DFT results

GGA-PBE gives Pr5Fe2B6 (space group R-3m) (no spin) a density of 6.74 g/cm³ and a total DOS at the Fermi energy of 0.69 per eV per atom.

r²SCAN predicts that LuTiTaB6 (space group P-6m2, #187) has a magnetization M of 0.00 μB per atom.

r2SCAN+U+rVV10 predicts that RbVWCl6 (space group Cm, #8) has a maximum local moment m_max of 2.41 μ_B and a μ_0M_s of 0.00 T.

diffusion Monte Carlo on cohesion (with LDA's fixed nodes, against r2SCAN) gives BaBePH (space group P3m1, #156) a ΔE_coh (DMC − DFT) of -0.17 eV atom⁻¹.

r²SCAN gives orthorhombic LiCuVO4 a volume per atom of 10.1 Å3/atom. As measured, it has a volume of 10.26 Å³/atom (diffraction).

HSE06 gives KZnP (space group R-3m, #166) a calculated band gap Eg of 1.26 eV.

r²SCAN gives NaAgF3 (space group Pnma, #62) an E_f of -1.97 eV atom⁻¹.

GGA-PBE gives Ti6InTe (space group Pm-3, #200) a volume per atom of 17.9 Å3/atom.

HSE06 gives K2SiP2 (space group Ibam, #72) a calculated minimum direct band gap of 2.55 eV.

r2SCAN+U+rVV10 predicts that Rb2Mn2HCl5 (space group P4/mmm) has a maximum local moment m_max of 3.85 μ_B, a μ_0M_s of 0.00 T and an energy gain of the FM state over the most stable alternative spin configuration of -37 meV per magnetic atom.

r2SCAN+U predicts that BaLaCrO4 (space group Cmc21, #36) has a density of 6.56 g/cm³ and an energy relative to the most stable decomposition products of 20 meV/atom.

HSEsol gives Cu2PdCl4 (space group P-1) (no spin) a volume per atom of 22.3 Å3/atom.

DD-RSH-CAM with spin-orbit coupling predicts that Cs2Tl5Br7 (space group R-3m) has an offset of the lowest direct gap above the band gap calculated with DD-RSH-CAM of 0.32 eV.

r²SCAN gives Ba2Mg14Cd3 (space group R-3m, #166) a density of 3.25 g/cm³, a cohesive energy Ec of 1.78 eV atom⁻¹ and a total DOS at the Fermi energy of 0.47 per eV per atom.

r²SCAN gives YB2C2 (space group P4/mbm, #127) an E_f of -0.53 eV atom⁻¹.

r²SCAN gives Cr3AlC (space group Pm-3m) (no spin) a density of 5.76 g/cm³, a cohesive energy Ec of 4.19 eV atom⁻¹ and a total DOS at the Fermi energy of 0.85 per eV per atom.